Calculated properties

Task: estimate the DFT-PBEsol result for RuW3 [Fm-3m, no. 225].
Answer: bulk modulus B 322 GPa

Q: What does DFT-PBEsol give for Al3GaC2O2 [Fmm2] (remark: doubtful)?
A: The static dielectric constant ε0 is 13.

Q: What does TM give for Pt5AlP [P4/mmm, no. 123]?
A: The density of states N(E) averaged over approximately EF ± 0.2 eV is 0.141 states/eV per atom.

Task: estimate the DFT-PBEsol result for ordered BeHg0.5Zn0.5Se2 [Cm, no. 8] (remark: doubtful).
Answer: static dielectric constant ε0 12

Task: estimate the DFT-r2SCAN result for ordered AlAs0.5Sb0.5 [P3m1, no. 156] (-0.5% biaxial strain in the (0001) plane).
Answer: lattice parameter a 4.159 Å, c lattice constant 6.917 Å, theoretical density 4.017 g/cm3, average nearest-neighbor distance 2.517 Å, smallest first-neighbour distance of aluminum 2.471 Å and longest center-to-vertex distance in the Al coordination polyhedron 2.672 Å

Task: estimate the DFT-PBEsol result for Na2TiF6 (sodium hexafluorotitanate) [P-62m, no. 189] (remark: doubtful).
Answer: mh* (harmonic average over directions) 5.874 m0

Task: estimate the DFT-HSE06 result for Zn2BeCaO4 [I-42m, no. 121].
Answer: mean atomic volume 11 Å³/atom

Task: estimate the DFT-HSE06 result for Na2KP [Fm-3m, no. 225].
Answer: calculated lowest direct bandgap 1.681 eV and mh* (harmonic average over directions) 0.385 m0

Q: What does DFT-HSE06 give for Cu3La2Si [Pmm2, no. 25]?
A: The E_form is -0.4 eV atom⁻¹.

Q: What does DFT-PBEsol give for ZnMg2Pd9 [P-3m1, no. 164]?
A: The E_form is -0.4 eV atom⁻¹.

Q: What does DFT-HSE06 give for CuSiP2 [I-42d, no. 122]?
A: The mean atomic volume is 18 Å³/atom.

Task: estimate the r2SCAN+D4 result for ordered In0.5Ga0.5S0.25Se0.75 [Pm, no. 6] (-1% biaxial strain in the (001) plane).
Answer: elastic strain energy 1.719 meV atom⁻¹ and half-trace of the in-plane stress tensor (compression negative) -1.062 GPa

In the lab, HfIrGe (Pnma) shows a Debye temperature of 301 K (polycrystal, calorimetric, T^3 term of low-temperature specific heat).
Task: estimate the DFT-HSE06 result for HfIrGe [P-6m2].
Answer: Debye temperature from elastic constants 331.9 K

Task: estimate the DFT-PBEsol result for GaNaGeBrCl5 [P1, no. 1].
Answer: mean atomic volume 25 Å³/atom

Task: estimate the DFT-r2SCAN result for PtCu2Al [P4/mmm] (on the lattice of NiCu2Al).
Answer: average nearest-neighbor distance 2.501 Å and avg. NN distance at the Pt site (12 neighbors) 2.545 Å

Experiment gives unstrained LaScO3 (Pnma) a band gap of 6.0 eV (onset of optical conductivity).
Task: estimate the PBE0 result for LaScO3 (lanthanum scandate) [P-6m2, no. 187] (on the lattice of LaYO3).
Answer: calculated lowest direct bandgap 4.004 eV